First-principles data

Calculations on GaTa3N6 (R-3, No. 148) with r2SCAN yield a net magnetic moment of 0.00 μB per atom.

Calculations on MgBe6C2N2 (P-4m2, No. 115) with r2SCAN yield a density of 2.59 g/cm³, an energy above competing phases of 41 meV/atom and a cohesive energy of 5.15 eV/atom.

Calculations on B24C3O2 (Cm) with the RPA on formation and cohesion (on r2SCAN's orbitals) yield a formation energy by the RPA of -0.42 eV per atom.

With r2SCAN0, we obtain for Li2Ca2NdYF12 (P1, No. 1) (remark: 4f levels left out) a computed band gap of 11.10 eV.

With r2SCAN, we obtain for rock-salt strontium monoselenide a density of 4.48 g/cm³, an energy above competing phases of -511 meV/atom and a cohesive energy of 4.54 eV/atom. As measured, SrSe (Fm-3m) has a density of 4.54 g/cm³ and a cohesive energy of 191 kcal/mol (298 K).

Calculations on AlVO(BO3) (P21/c, No. 14) with r2SCAN+U yield a formation energy of -2.80 eV per atom.

Calculations on ferric niobate (C2/m, No. 12) with HSE06 yield a computed band gap of 3.67 eV. Experiment gives FeNbO4 (alloy, Pbcn) a band gap of 2.08 eV (photoelectrochemical spectral response).

With r2SCAN, we obtain for Cu5ScO4 (P-3m1, No. 164) a density of 5.50 g/cm³, an energy above competing phases of 76 meV/atom and a cohesive energy of 4.76 eV/atom.